- O (C2/m): rVV10 cell volume per atom 11.8 Å³ per atom
- manganese disulfide (MnS2) (R-3m, No. 166), under biaxial strain of +2.4% in the (0001) plane: r²SCAN computed band gap Eg 0.38 eV [experiment: unstrained MnS2 (Pa-3): band gap = 2.0 eV (approximate value quoted from Zhou et al.)]
- SrGa2O4 (C2): HSE06 computed lowest direct bandgap 4.701 eV
- KCu2SbSe4 (I-42m): BEEF-vdW computed band gap Eg 0.00 eV
- Nb2AuC (R-3m): PBEsol cell volume per atom 14.7 Å³ per atom
- SrBi2S4 (R-3m): r²SCAN+rVV10 calculated density 5.670 g/cm3, ⟨dNN⟩ 2.828 Å, unit-cell edge length a 4.091 Å, unit-cell edge length c 38.42 Å, Sr-site bond length averaged over the 6 nearest neighbours 2.951 Å
- Sc2PC (R-3m, No. 166): HSE06 cell volume per atom 15.5 Å³ per atom
- Cd5Cu (Pmmm, No. 47): PBEsol (remark: without LO-TO splitting) highest Γ-point phonon frequency 150 cm^-1
- In3AlNSb3 (Amm2, No. 38), +3% shear, axes [010] and [001]: r²SCAN near-Fermi-level density of states (DOS, window half-width ≈ 0.2 eV) 0.207 states/eV per atom, strain energy Es 1.991 meV per atom, shear stress 0.776 GPa
- ordered AlAs0.25Sb0.75 (P3m1, No. 156): r²SCAN+D3(BJ) computed band gap Eg 0.77 eV
- Ba2CuAu (R3m): HSE06 (remark: without LO-TO splitting) highest Γ-point phonon frequency 126 cm^-1
- TaCr2Mn (F-43m, No. 216), +2.4% (111) biaxial strain, out-of-plane dimension fixed: PET-OMat-S (machine-learned potential) (remark: without LO-TO splitting) highest Γ-point phonon frequency 262 cm^-1